DFT results

gallium phosphide (GaP), pressure: 4 GPa / PBEsol / V/N: 19 A^3/atom; vs expt.: GaP (F-43m) at ambient pressure: volume = 20.24 Å³/atom (diffraction)
Al2PSb (No. 115), ε_[001] = -0.75%, uniaxial / PBEsol / average Poisson strain: 0.251 %